First-principles data

In4P2AsSb (P3m1); PET-OMAD-S (machine-learned potential); volume: 28.2 Å³ per atom
BaSn2O3 (C2/c); SevenNet-l3i5 (machine-learned potential); volume: 22.3 Å³ per atom
platinum telluride Pt2Te (P63/mmc); r2SCAN+SOC; volume: 19.5 Å³ per atom
magnesium oxide MgO (Cmc21); LDA; volume: 11.4 Å³ per atom; vs experiment: MgO (Fm-3m): volume = 9.28 Å³/atom (77 K, diffraction)
SrRh2As2 (I4/mmm), +1.2% uniaxial strain along [001]; AM05; volume: 19.4 Å³ per atom
Cr3Ge (Pm-3n), -3% biaxial strain in the (001) plane; MS2; volume: 11.1 Å³ per atom
copper tin telluride Cu4SnTe4 (I-42m); PBEsol; volume: 23.9 Å³ per atom
gallium aluminum phosphide GaAlP2 (Pmc21); PET-MAD-S 1.6+D3(BJ) (machine-learned potential); volume: 20.1 Å³ per atom
SrNi3 intermetallic (R-3m); HSE06 (remark: doubtful: the cells may be in different spin or electronic states, so their differences needn't come from the stated change); volume: 17.9 Å³ per atom
magnesium zirconium nitride MgZr2N (C2/m); r2SCAN (remark: doubtful); volume: 18.0 Å³ per atom
Rb2SiGeH6 (Pm); MACE-MPA-0+D3(BJ) (machine-learned potential); volume: 17.7 Å³ per atom
CoNi2Cu3Zn3Al3 (Cmm2); SevenNet-0 (machine-learned potential); volume: 12.7 Å³ per atom
YInSc2Ga2N6 (Cm); BEEF-vdW; volume: 12.9 Å³ per atom
ZrPdAuSn intermetallic (F-43m); AM05; volume: 18.4 Å³ per atom
Zr2Ta2Cu intermetallic (I4/mmm); r2SCAN; volume: 18.8 Å³ per atom
rubidium lead zinc fluoride Rb2PbZnF6 (Fm-3m); r2SCAN+rVV10; volume: 17.1 Å³ per atom
magnesium cadmium zinc telluride MgCdZn3Te5 (R3m); r2SCAN+D3(BJ); volume: 30.3 Å³ per atom
PbGe12Si3 (P3m1); PET-OMAD-S (machine-learned potential); volume: 23.1 Å³ per atom
HfMoS3Te (P3m1), at 1 gigapascals; HSE06+D3(BJ); volume: 19.3 Å³ per atom
Ta2VSi2Ge (Cmmm); HSE06; volume: 15.0 Å³ per atom
Ba2CaAu intermetallic (Amm2); MACE-MPA-0 (machine-learned potential) (remark: doubtful: it relaxed to a cell whose proportions differ from the given one's by over 8%); volume: 44.0 Å³ per atom
Zr2PdCu3Al2 intermetallic (P3m1); MACE-MPA-0 (machine-learned potential); volume: 16.1 Å³ per atom
K2VBr3F (Immm); r2SCAN+D3(BJ)-ATM (remark: not the ground state); volume: 26.2 Å³ per atom
lanthanum indium silver sulfide LaIn4AgS8 (R3m); PET-OMat-S (machine-learned potential); volume: 25.0 Å³ per atom
CaCuIn2 intermetallic (Cmcm); HISS; volume: 22.4 Å³ per atom; vs experiment: volume = 22.09 Å³/atom (diffraction)
In2Ga2AsP3 (R3m), at 2 gigapascals; r2SCAN; volume: 23.2 Å³ per atom
Nb3Au2 (I4/mmm); OFR2; volume: 17.3 Å³ per atom; vs experiment: volume = 17.34 Å³/atom (diffraction)
Ba2Pt2SnSbGe4 (Amm2); HSE06; volume: 23.4 Å³ per atom
beryllium zinc telluride BeZnTe2 (R3m), (0001) plane strained biaxially by +1.5%; PET-OMAD-S (machine-learned potential); volume: 25.6 Å³ per atom
CaMg6In2 intermetallic (P4/mmm); PBEsol; volume: 24.6 Å³ per atom
AlNiPt2 (P4/mmm); PBEsol; volume: 13.4 Å³ per atom
HfAl5 intermetallic (Cmmm), +1% uniaxial strain parallel to [001]; vdW-DF-cx; volume: 16.9 Å³ per atom